Calculations on the (100) surface of GeSi<sub>5</sub> (Imm2, orthorhombic) (hydrogen-terminated film, 7.8 Å thick) with LDA yield a conduction band minimum below the vacuum level of 3.73 eV. With PBEsol, we obtain for the (101) surface of β-BaZn2As2 (I4/mmm) (7.8 Å film) a surface formation energy of 0.63 J m⁻². Calculations on a two-dimensional crystal of niobium diselenide (P6<sub>3</sub>/mmc, hexagonal) (2-layer) with PBE+D3(BJ) yield a workfunction of 5.56 eV. In the lab, NbSe2 (P63/mmc) shows a work function of 5.9 eV. Calculations on AuCuSn<sub>2</sub> (P-3m1, trigonal) with AM05 (remark: doubtful: it includes the strain energy of another functional's geometry) yield a formation enthalpy of -0.15 eV/atom. Calculations on a two-dimensional crystal of ordered SnS<sub>1.5</sub>Se<sub>0.5</sub> (C2/m, monoclinic) (thickness 1 layer) with PBE+D3(BJ) yield a formation enthalpy of -0.42 eV/atom. With PBE+D3, we obtain for the (010) surface of ordered LiGa<sub>0.5</sub>Al<sub>0.5</sub>O<sub>2</sub> (C2/m, monoclinic) (5.7-Å-thick slab) a VBM depth below vacuum of 6.11 eV. Calculations on reidite (ZrSiO4) (I41/a) with rigid-ion Morse (force field) yield a V/N of 9.9 Å^3/atom. Experimentally, ZrSiO4 (I41/a) has a volume of 10.09 Å³/atom (diffraction). Calculations on ordered PbZr<sub>0.5</sub>Ti<sub>0.5</sub>O<sub>3</sub> (Pmm2, orthorhombic) with PBE yield a cell parameter a of 4.034 Å, a b lattice parameter of 7.987 Å, a mass per unit volume of 7.520 g/cc, a mean NN distance of 2.044 Å and a mean interatomic distance between lead and its 8 nearest neighbouring atoms of 2.719 Å. With r2SCAN+D3(BJ), we obtain for a sheet of Tl2O (R-3m) (3 layers) a conduction band minimum below the vacuum level of 3.88 eV. Calculations on the (11-20) surface of In<sub>3</sub>P<sub>2</sub>Sb (P3m1, trigonal) (6.5-Å-thick slab) with HSE06 yield a VBM depth below vacuum of 5.38 eV. Calculations on ordered PdSi<sub>0.5</sub>Ge<sub>0.5</sub> (Pmc2<sub>1</sub>, orthorhombic) with r2SCAN (remark: doubtful: it includes the strain energy of another functional's geometry) yield a formation enthalpy of -0.45 eV/atom. Calculations on the (11-20) surface of Ca<sub>3</sub>S<sub>2</sub>Se (P-6m2, hexagonal) (4.0-Å-thick slab) with r2SCAN+rVV10 (remark: doubtful: it includes the strain energy of another functional's geometry) yield a surface formation energy of 0.80 J m⁻². With LDA, we obtain for neutral interstitial Zn in MgZn<sub>2</sub>O<sub>3</sub> (P3m1, trigonal) (36-atom cell, chemical potentials of the pure elements) (remark: doubtful: it includes the strain energy of another functional's geometry) a defect formation energy of 3.19 eV. Calculations on In3GaP4 (P-43m) with PBE yield a mass per unit volume of 4.470 g/cc, a mean NN distance of 2.478 Å, a cell parameter a of 5.847 Å, a mean interatomic distance between indium and its 4 nearest neighbouring atoms of 2.570 Å and a mean interatomic distance between gallium and its 4 nearest neighbouring atoms of 2.422 Å. Calculations on a neutral P vacancy in zinc-blende AlP (F-43m) (32-atom cell, P-rich) with PET-OMat-S (machine-learned potential) yield a defect formation energy of 3.86 eV. Calculations on Mg<sub>3</sub>Cd<sub>3</sub>S<sub>3</sub>Te<sub>2</sub>Se (P31m, trigonal) with PBE yield a V/N of 28.6 Å^3/atom.